First-principles data

B2 ScRu [Pm-3m, No. 221], uniaxial [110] strain of +3%, laterally clamped
functional: GGA-PBE
remark: without LO-TO splitting
highest optical phonon frequency at Γ: 203 cm^-1

germanium difluoride (GeF₂) [Fm-3m, No. 225]
functional: LDA
remark: without LO-TO splitting
highest optical phonon frequency at Γ: 270 cm^-1

pyrite-type rhodium diselenide [Pa-3, No. 205]
functional: PET-OMAD-S (machine-learned potential)
remark: without LO-TO splitting
highest optical phonon frequency at Γ: 220 cm^-1

potassium tungstate (K₂WO₄) [C2/m, No. 12], +1.6% equibiaxial strain in (001)
functional: GGA-PBEsol
remark: without LO-TO splitting
highest optical phonon frequency at Γ: 921 cm^-1
measured: unstrained K2WO4 (C2/m): highest zone-centre phonon = 927 cm⁻¹ (powder, Raman spectroscopy)

tungsten disulfide (WS₂), nanosheet, uniaxial strain εxx = -0.5%, x ∥ shortest lattice vector
functional: r²SCAN
remark: without LO-TO splitting
highest optical phonon frequency at Γ: 437 cm^-1

CrF2 [P21/c], +2.4% biaxial strain in the (100) plane
functional: PBE+D3(BJ)
remark: without LO-TO splitting
highest optical phonon frequency at Γ: 465 cm^-1

Sc3InN4 [Pm-3m]
functional: r²SCAN
remark: without LO-TO splitting
highest optical phonon frequency at Γ: 546 cm^-1

BiSbSe3 [R3m], -0.5% biaxial strain in the (0001) plane
functional: PBE+D3(BJ)
remark: without LO-TO splitting
highest optical phonon frequency at Γ: 195 cm^-1

Mn1 O4 Rb6 [P6₃mc, No. 186]
functional: PET-OMat-S (machine-learned potential)
remark: not the ground state; without LO-TO splitting
highest optical phonon frequency at Γ: 395 cm^-1

Cu1 Nd2 S4 [I4/mmm, No. 139]
functional: SevenNet-0 (machine-learned potential)
remark: without LO-TO splitting
highest optical phonon frequency at Γ: 433 cm^-1

B2 AuZn [Pm-3m, No. 221], +1% equibiaxial strain in (001)
functional: GGA-PBEsol
remark: without LO-TO splitting
highest optical phonon frequency at Γ: 146 cm^-1

L12 LaPd3 [Pm-3m], -3% biaxial strain in the (001) plane, other dimensions held
functional: GGA-PBEsol
remark: without LO-TO splitting
highest optical phonon frequency at Γ: 188 cm^-1